First-principles data

| formula | symmetry | system | theory | remark | result | measured |
|---|---|---|---|---|---|---|
| hexagonal CsVCl3 | P6_3/mmc, #194 | - | DFT (PBEsol) | not the ground state | volume per atom 25.8 Å3/atom | volume = 27.28 Å³/atom (diffraction) |
| Al5 Ga1 N4 P2 | P3m1, #156 | pressurized to 1.5 GPa | DFT (PBEsol) | without LO-TO splitting | highest Γ-point phonon frequency 716 cm-1 | - |
| Cd1 Cu2 S2 Se2 V1 | Fmm2, #42 | - | DFT (PBEsol) | - | formation energy from the elements -0.45 eV atom⁻¹ | - |
| Al2 Cu1 Mo1 | P4/mmm, #123 | - | DFT-LDA | - | C13 135.3 GPa; C33 253.4 GPa; C44 117.6 GPa; largest single-site spin moment (m_max) 0.000 μ_B; ν_VRH 0.291; polycrystalline P-wave velocity 6.561 km s⁻¹ | - |
| Ag6AsPS8 | Pm | -2.4% uniaxial strain along [100], other dimensions held | CHGNet 0.3.0 (machine-learned potential) | - | strain energy per atom 1.359 meV atom⁻¹; uniaxial stress (+ tensile, − compressive) -0.811 GPa | - |
| Co1 Ru1 Ta1 | P6_3/mmc, #194 | under uniaxial strain of -1.5% in the [0001] direction | r2SCAN meta-GGA | - | theoretical bandgap energy 0.00 eV | - |
| Al8 Ba1 Sr3 | P3m1, #156 | constrained to the BaCa3Al8 lattice | HISS+SOC | - | theoretical bandgap energy 0.00 eV | - |
| CsIBr2 | P63/mmc | - | HSE06 hybrid DFT | - | volume per atom 62.6 Å3/atom | - |